DFT results

At the rVV10 level, V$_2$O$_5$ (vanadium pentoxide) (space group P$\bar{1}$) shows a mean atomic volume of 13 Å3/atom. When V2O5 (Pmmn) is measured, the volume is 12.80 Å³/atom (292 K, diffraction).
According to PET-OMAD-S (machine-learned potential), NbAu (space group P21/m) has a mean atomic volume of 17 Å3/atom.